Computed values

[DFT-r2SCAN] CeZnGe2 (I4/mmm): calculated band gap = 0.0 eV
[r2SCAN+rVV10] YAg₂ (I4/mmm), (1 1 2) facet: surface energy = 1.4 J/m²
[DFT-r2SCAN] Ca₄RuN₄ (P1̄): magnetic moment = 0.0 μB per atom
[r2SCAN+rVV10] Ca₃Bi₄ (I4̄3d): volume = 32 Å³ per atom
[DFT-r2SCAN] Li₄Sr₃Ge₂N₆ (C2/m): volume = 13 Å³ per atom; vs experiment: volume = 12.94 Å³/atom (diffraction)
[r2SCAN+rVV10] MnGa₁₁Se₃₀ (P1), (0 1 0) facet: surface energy = 0.1 J/m²
[DFT-r2SCAN] BaPt (P63/mmc): formation energy = -0.9 eV per atom
[DFT-r2SCAN] Cu₂AgSn (P6₃/mmc): volume = 16 Å³ per atom
[DFT-r2SCAN] Ca5Zn3 (I4/mcm): magnetic moment = 0.1 μB per atom
[r2SCAN+rVV10] Y3Pt2Ga9 (Immm): magnetic moment = 0.0 μB per atom
[r2SCANh] Bi₁₇In₆GaO₃₆ (P1): formation energy = -1.4 eV per atom
[the study of adsorption in HSE06+D4 (starting from r2SCAN's structures)] chalcopyrite CuGaTe2 (I-42d), (110) surface (remark: at this coverage): adsorption energy of H by HSE06+D4 = 0.65 eV
[DFT-r2SCAN] VCrSi4 (P2), (121) surface: surface energy = 1.9 J/m²
[DFT-r2SCAN] CaCuAs (P6₃/mmc), (0001) facet: surface energy = 1.1 J/m²
[r2SCAN, against HSE06's band edges] Ca6Ge2O (P21/c), interstitial H: defect's donor level, below the conduction-band bottom = 0.07 eV, defect's deepest level, from the nearer band edge = 0.07 eV, defect's acceptor level, above the valence-band top = 0.77 eV, formation energy of interstitial H⁺ at the valence-band top = -0.69 eV
[PBE0] Sr₃Mg₈Cd(PO₄)₈ (P3̄), spin polarisation off: calculated least direct gap = 7.30 eV, density = 3.10 g/cm³
[DFT-r2SCAN] GaZr₄N₃ (P6₃/mmc), isolated Cr solute atom: heat of solution of Cr = 1.17 eV, heat of solution of Cr at saturation = 1.17 eV, change of volume by one atom of Cr = 2.4 Å³
[r2SCAN+rVV10] Co₈Pt (Cmcm): volume = 11 Å³ per atom
[DFT-r2SCAN] SmIO5 (C2/c): density = 5.92 g/cm³, energy above competing phases = 47 meV/atom
[DFT-r2SCAN] LiTmMo2O8 (P2/c), (100) surface: surface energy = 0.3 J/m²
[r2SCAN+rVV10] Cd5In2Se8 (I-4m2), neutral Cd vacancy, Cd-rich: formation energy = 2.4 eV
[DFT-PBEsol] TiMo2AlC2 (P63/mmc), neutral C vacancy: change of the net moment by a vacancy = 0.00 μB
[the study of a defect (r2SCAN, against HSE06's band edges)] γ-Y₂Si₂O₇, Agᵢ: defect's formation energy in mid-gap, under the growth that favours it = 3.18 eV, interstitial's formation energy in mid-gap, from its element = 3.18 eV
[DFT-r2SCAN] ZrNb3C4 (R-3m): surface energy of the lowest termination of the easiest face at the C-rich limit = 1.59 J/m², work function of the lowest termination of the easiest face at the C-rich limit = 3.48 eV
[DFT-r2SCAN] CuTl₂As (R3m), (0001) facet: adsorption energy of O by r2SCAN = 1.392 eV, adsorption energy of OOH by r2SCAN = 3.70 eV, adsorption energy of O less that of OOH by r2SCAN = -2.31 eV
[DFT-r2SCAN] Sc₆Se₅ (C2/m): shear modulus = 38 GPa, Young's modulus = 98 GPa
[derived from HSE06, and from the study of self-trapping (r2SCAN+rVV10, with the carrier's self-interaction removed), with any spin-orbit correction] Sr₃WO₆ (P2₁/c): calculated band gap, with any spin-orbit shift, less the depth of the self-trapped electron's level = 3.20 eV
[r2SCAN+U ΔSCF] Ba₂MgO₃ (C2/c): Stokes shift of Ce³⁺ = 0.69 eV
[DFT-r2SCAN] Os5ZnSi4 (P4/mmm): density = 14.58 g/cm³, energy above competing phases = 60 meV/atom, cohesive energy = 6.32 eV/atom, states at Fermi level = 0.38 per eV per atom
[SCAN] columbite-type MgV₂O₆: formation energy = -2.7 eV per atom; vs experiment: MgV2O6 (C2/m): formation enthalpy = -2202 kJ/mol (298 K)
[r2SCAN+rVV10] YZr₄N₄ (I4/m): magnetic moment = 0.0 μB per atom
[DFT-r2SCAN] Sc₃CuGa₂ (P3̄m1): shear modulus = 41 GPa, Young's modulus = 108 GPa